When trigonal ordered HgSe₀.₅Te₀.₅ (P3m1) is calculated with Stillinger-Weber (force field), the V/N is 30.8 Å³ per atom.

We ran DFT (PBE) on hexagonal TeZn (P6₃/mmc) and found that its near-Fermi-level density of states (DOS, window half-width ≈ 0.2 eV) is 0.273 states/eV per atom and its average vF is 5.599 10⁵ m/s.

We ran DFT (PBE) on orthorhombic GeNi₂ ([010], [001] shear strain component = +6.75%) and found that its computed VBM–CBM gap is 0.00 eV.

We ran HSE06@PBE on rhombohedral AlGa₅N₆ (R3) (+1% strain along [0001], no Poisson relaxation) and found that its computed smallest direct gap is 3.442 eV.

We ran DFT (r2SCAN) on rhombohedral CdPbSeTe (R3m) (-1.6% uniaxial strain parallel to [0001]) and found that its V/N is 28.5 Å³ per atom.

We ran rVV10 on tetragonal BCCoSc (P4mm) and found that its near-Fermi-level density of states (DOS, window half-width ≈ 0.2 eV) is 0.578 states/eV per atom.

When 21R-CSi (R3m) (+0.5% uniaxial strain parallel to [0001]) is calculated with DFT (PBEsol), the V/N is 10.4 Å³ per atom. Experiment gives unstrained CSi (P3m1) a volume of 10.34 Å³/atom (diffraction).

We ran DFT (PBE) on orthorhombic Co₂FeMnNi₄ (Pmm2) (-2% uniaxial strain parallel to [100]) and found that its near-Fermi-level density of states (DOS, window half-width ≈ 0.2 eV) is 1.002 states/eV per atom, its spin polarization around the Fermi energy is -26.85 %, its largest atomic spin magnetic moment is 3.023 Bohr magnetons, its strain energy is 2.154 meV atom⁻¹ and its uniaxial stress σ (positive in tension) is -2.527 GPa.

We ran DFT (PBE) on rhombohedral In₂LuMnNi₄ (R-3m) (+0.8% equibiaxial strain in (0001)) and found that its unit cell dimension a is 4.437 Å, its c-axis length is 21.71 Å, its volumetric mass density is 9.345 g/cm3, its mean distance to the closest neighbouring atom is 2.601 Å, its shortest Ni nearest-neighbour distance is 2.536 Å and its distance from nickel to the furthest atom in its first coordination sphere is 3.082 Å.

When tetragonal AlW (P4/mmm) is calculated with DFT (PBE) (remark: doubtful: the cell is unstable against strain in DFT), the C11 is 418.6 GPa, the C12 is 71.50 GPa, the C13 is 120.3 GPa, the C33 is 298.5 GPa and the C44 is 79.89 GPa.

We ran DFT (PBE) on orthorhombic BaO₃Ti (Amm2) and found that its CBM effective mass is 0.84 m₀. Experimentally, BaO3Ti (phase not stated) has an electron mass of 10 m_e (smallest effective mass, slightly oxygen-deficient).

When trigonal HgNSbZr (P3m1) is calculated with DFT (PBE), the computed VBM–CBM gap is 0.00 eV.